Computed values

When GaScYN<sub>3</sub> (#156) is calculated with GGA-PBE, the G<sub>H</sub> is 62.18 GPa, the VRH-averaged elastic modulus E is 167.2 GPa, the c<sub>11</sub> is 321.2 GPa, the c<sub>12</sub> is 131.5 GPa and the c<sub>13</sub> is 86.75 GPa.

When Li<sub>2</sub>GeS<sub>3</sub> (#36) is calculated with MACE-MPA-0+D3(BJ) (machine-learned potential), the G<sub>H</sub> is 15.66 GPa, the VRH-averaged elastic modulus E is 41.50 GPa, the polycrystalline Poisson's ratio ν (Hill average) is 0.325, the longitudinal wave speed c<sub>L</sub> in a polycrystal is 4.855 km s⁻¹, the transverse acoustic velocity v<sub>T</sub> in polycrystalline form is 2.471 km s⁻¹ and the elastic Debye temperature θ<sub>D</sub> is 305.2 K.

We ran MACE-MPA-0 (machine-learned potential) on CoHfSi (#216) and found that its G<sub>H</sub> is 72.19 GPa, its VRH-averaged elastic modulus E is 191.7 GPa, its c<sub>11</sub> is 291.4 GPa, its c<sub>12</sub> is 132.5 GPa, its c<sub>44</sub> is 67.72 GPa and its polycrystalline Poisson's ratio ν (Hill average) is 0.328.

In experiments on GaAs (F-43m), the shear modulus is 46.6 GPa. In experiments on GaAs (zincblende, F-43m), the Young's modulus is 120 GPa. When wurtzite GaAs is calculated with GGA-PBE, the G<sub>H</sub> is 39.97 GPa, the VRH-averaged elastic modulus E is 98.39 GPa and the E − E<sub>ZB</sub> is 12.95 meV atom⁻¹.

When Li2PbSrH6 (P4/mmm) is calculated with GGA-PBEsol, the G<sub>H</sub> is 45.67 GPa, the VRH-averaged elastic modulus E is 104.5 GPa, the c<sub>11</sub> is 113.8 GPa, the c<sub>12</sub> is 16.77 GPa, the c<sub>13</sub> is 17.62 GPa and the c<sub>33</sub> is 109.7 GPa.

We ran DFT-LDA on Ga2PAs (P3m1) and found that its G<sub>H</sub> is 50.61 GPa, its VRH-averaged elastic modulus E is 125.9 GPa, its c<sub>11</sub> is 158.0 GPa, its c<sub>12</sub> is 48.38 GPa and its c<sub>13</sub> is 38.76 GPa.

As measured, BP (F-43m) has a shear modulus of 136 GPa and a Young's modulus of 362 GPa (polycrystal, nanoindentation). We ran GFN1-xTB (tight binding) on BP (#166) and found that its G<sub>H</sub> is 125.2 GPa, its VRH-averaged elastic modulus E is 299.1 GPa, its c<sub>11</sub> is 325.6 GPa, its c<sub>12</sub> is 73.41 GPa, its c<sub>13</sub> is 67.16 GPa and its c<sub>33</sub> is 407.8 GPa.

When ordered Ta<sub>0.5</sub>Nb<sub>0.5</sub>MoC (#156) is calculated with PET-OMat-S (machine-learned potential), the G<sub>H</sub> is 110.2 GPa, the VRH-averaged elastic modulus E is 286.8 GPa, the c<sub>11</sub> is 422.7 GPa, the c<sub>12</sub> is 130.9 GPa, the c<sub>13</sub> is 162.2 GPa and the c<sub>33</sub> is 410.9 GPa.

We ran GGA-PBE on Zn<sub>2</sub>Nb (#227) and found that its G<sub>H</sub> is 85.86 GPa, its VRH-averaged elastic modulus E is 214.4 GPa, its c<sub>11</sub> is 264.8 GPa, its c<sub>12</sub> is 81.04 GPa, its c<sub>44</sub> is 82.06 GPa and its polycrystalline Poisson's ratio ν (Hill average) is 0.249.

When Mg<sub>2</sub>Ca<sub>3</sub> (#127) is calculated with SevenNet-l3i5 (machine-learned potential) (remark: doubtful: it relaxed to a cell whose proportions differ from the given one's by over 8%), the G<sub>H</sub> is 9.89 GPa, the VRH-averaged elastic modulus E is 26.25 GPa, the c<sub>11</sub> is 37.43 GPa, the c<sub>12</sub> is 19.45 GPa, the c<sub>13</sub> is 21.59 GPa and the c<sub>33</sub> is 28.91 GPa.

When Ag2InGaO4 (C2/m) is calculated with MACE-MPA-0 (machine-learned potential), the G<sub>H</sub> is 40.99 GPa, the VRH-averaged elastic modulus E is 109.6 GPa, the polycrystalline Poisson's ratio ν (Hill average) is 0.337, the longitudinal wave speed c<sub>L</sub> in a polycrystal is 4.922 km s⁻¹, the transverse acoustic velocity v<sub>T</sub> in polycrystalline form is 2.439 km s⁻¹ and the elastic Debye temperature θ<sub>D</sub> is 338.3 K.

We ran PET-OMat-S (machine-learned potential) on ZrSiGe<sub>2</sub> (#156) and found that its G<sub>H</sub> is 18.14 GPa, its VRH-averaged elastic modulus E is 50.43 GPa, its c<sub>11</sub> is 73.82 GPa, its c<sub>12</sub> is 64.36 GPa, its c<sub>13</sub> is 75.67 GPa and its c<sub>33</sub> is 181.8 GPa.

When Ti3VC2N2 (R-3m) is calculated with GFN1-xTB (tight binding), the G<sub>H</sub> is 115.7 GPa, the VRH-averaged elastic modulus E is 300.0 GPa, the c<sub>11</sub> is 419.4 GPa, the c<sub>12</sub> is 197.0 GPa, the c<sub>13</sub> is 151.0 GPa and the c<sub>33</sub> is 381.1 GPa.

We ran PBE+D3(BJ) on ordered ZrS<sub>1.5</sub>Se<sub>0.5</sub> (#156) and found that its G<sub>H</sub> is 27.92 GPa, its VRH-averaged elastic modulus E is 67.86 GPa, its c<sub>11</sub> is 131.2 GPa, its c<sub>12</sub> is 26.07 GPa and its c<sub>13</sub> is 9.80 GPa.

We ran GGA-PBEsol on Ag2HgSiTe4 (I-42m) and found that its G<sub>H</sub> is 14.56 GPa, its VRH-averaged elastic modulus E is 39.71 GPa, its c<sub>11</sub> is 60.83 GPa, its c<sub>12</sub> is 41.14 GPa, its c<sub>13</sub> is 43.18 GPa and its c<sub>33</sub> is 58.83 GPa.

We ran MACE-MPA-0 (machine-learned potential) on ordered PtGe<sub>0.25</sub>Si<sub>0.75</sub> (#6) and found that its G<sub>H</sub> is 60.94 GPa and its VRH-averaged elastic modulus E is 164.5 GPa.